First-principles data

1. Fe3Rh4In in P4/mmm: r²SCAN shear modulus G 70 GPa, modulus of elasticity in tension 188 GPa
2. CaNiPd6(110) in Fm-3m: r²SCAN (remark: perhaps lowered by a distortion) surface energy γ 1.23 J m-2
3. BaBiO3 in Pm-3m: r²SCAN (remark: the crystal is unstable) negative of the reaction energy for O2 uptake 0.93 eV per molecule
4. FeNiP(10-10) in P-62m: r²SCAN surface energy γ 1.60 J m-2
5. SrLa2Cu3O7 in Pbam: r²SCAN+U largest atom-resolved magnetic moment 0.58 Bohr magnetons, μ0M 0.00 T, energy gain of the FM state over the most stable alternative spin configuration -149 meV per magnetic atom
6. Nb3B in Cmcm: r²SCAN net magnetization 0.00 μB per atom
7. MnFeSe2I in P2: r²SCAN+rVV10 formation energy from the elements -0.58 eV/atom
8. Mn9Te2Cl16 in Pnnm: r²SCAN+rVV10 formation energy from the elements -1.49 eV/atom
9. ScAlP in P4/nmm: r²SCAN+rVV10 density 3.32 g/cm³, energy above the lowest-energy combination of other phases 227 meV atom⁻¹, energy of cohesion 4.75 eV/atom, Fermi-level density of states 0.32 per eV per atom
10. ordered Cs0.8K0.2S in Cm: r²SCAN formation energy from the elements -1.07 eV/atom
11. ordered LaSb0.75As0.25(210) in Pm-3m: r²SCAN+rVV10 surface energy γ 0.97 J m-2
12. NaCaNi2Ti8N12(401) in C2/m: r²SCAN surface energy γ 1.25 J m-2
13. W2Te3 in Cm: r²SCAN+rVV10 formation energy from the elements -0.04 eV/atom
14. HfCuAg2 in P4/nmm: r²SCAN atomic volume 17.0 Å³ per atom
15. Ti2Ni3Bi3 in P4/nmm: r²SCAN+rVV10 formation energy from the elements -0.21 eV/atom
16. Pb2RuO4 in P42/mbc: r²SCAN net magnetization 0.00 μB per atom
17. Co3Al in P4/mmm: r²SCAN largest atom-resolved magnetic moment 2.17 Bohr magnetons, μ0M 1.27 T, modulus of the electron spin polarization P(EF) 59 %, energy gain of the FM state over the most stable alternative spin configuration 32 meV per magnetic atom
18. CuBeSCl in R3m: r²SCAN shear modulus G 37 GPa, modulus of elasticity in tension 96 GPa
19. K3Na(SeS)(CO3) in P3: r²SCAN formation energy from the elements -1.55 eV/atom
20. BaIrTe3 in Pc: r²SCAN net magnetization 0.00 μB per atom
21. Ca3LaGaSb4 in P21/c: r²SCAN density 4.79 g/cm³, energy of cohesion 3.67 eV/atom
22. ZnSb2O6 in P42/mnm: HSE theoretical Eg^dir 2.77 eV [experiment: band gap = 3.35 eV (powder, UV-vis diffuse reflectance)]
23. La2FeS4 in Pbam: r²SCAN+rVV10 largest atom-resolved magnetic moment 3.42 Bohr magnetons, μ0M 0.00 T, energy gain of the FM state over the most stable alternative spin configuration -123 meV per magnetic atom
24. ZrTa2O7 in R-3m: r²SCAN+rVV10 density 8.86 g/cm³, energy above the lowest-energy combination of other phases 166 meV atom⁻¹, energy of cohesion 7.43 eV/atom
25. ordered AlSb0.5As0.5 in P-4m2: HSE theoretical Eg^dir 1.33 eV
26. La2TcO5 in P21/c: HSE largest atom-resolved magnetic moment 1.60 Bohr magnetons, μ0M 0.00 T, energy gain of the FM state over the most stable alternative spin configuration -103 meV per magnetic atom
27. GeBN2Cl in Cmcm: r²SCAN+rVV10 formation energy from the elements -0.68 eV/atom
28. CuIn3O6 in Ia-3: r²SCAN formation energy from the elements -1.47 eV/atom
29. NiAl2 in Fm-3m: r²SCAN atomic volume 14.9 Å³ per atom
30. FeSi in P21/c: r²SCAN largest atom-resolved magnetic moment 1.29 Bohr magnetons, μ0M 0.00 T, modulus of the electron spin polarization P(EF) 0.00 %, energy gain of the FM state over the most stable alternative spin configuration -17 meV per magnetic atom [experiment: FeSi (phase not stated): saturation moment per atom = 0.1 μB (5 K, disordered alloy, per Fe atom, magnetisation measurements)]
31. Mn2CrSbS6 in P1: r²SCAN+rVV10 density 3.88 g/cm³, energy above the lowest-energy combination of other phases 68 meV atom⁻¹, energy of cohesion 3.94 eV/atom, Fermi-level density of states 0.15 per eV per atom
32. Ga4As3N in P-43m: r²SCAN B0 88 GPa